Ba2ZnSi2O7 (C2/c): theory against experiment

Static dielectric constant
- experiment: 7.5 (ceramic, at microwave frequency)
- calculated, r2SCAN+rVV10: 8.69
- calculated, r2SCAN+D3: 8.77
- calculated, revPBE: 11.2
- calculated, LDA: 9.2
- calculated, PBE0: 9.39
- calculated, HSE06+D3: 8.76
- calculated, PBEsol: 9.81
- calculated, B3LYP: 9.54
- calculated, PBE: 10.4
- calculated, r2SCAN0: 8.56
- calculated, HSE06: 9.52
- calculated, PBE+D3: 9.7
- calculated, r2SCAN: 9.01
- calculated, revPBE+D3: 9.76

Volume
- experiment: 14.81 Å³/atom (293 K, diffraction)
- calculated, r2SCAN: 14.89 Å³/atom
- calculated, PBEsol: 14.67 Å³/atom
- calculated, LDA: 14.16 Å³/atom
- calculated, PBE: 15.33 Å³/atom
- calculated, revPBE+D3: 15.01 Å³/atom
- calculated, HSE06: 14.98 Å³/atom
- calculated, PBE+D3: 14.94 Å³/atom
- calculated, B3LYP: 15.42 Å³/atom
- calculated, HSEsol: 14.51 Å³/atom
- calculated, revPBE: 15.78 Å³/atom
- calculated, the RPA on the volume (on r2SCAN's orbitals): 14.93 Å³/atom
- calculated, PBE0: 14.96 Å³/atom
- calculated, RPBE: 15.93 Å³/atom
- calculated, r2SCAN+U: 14.89 Å³/atom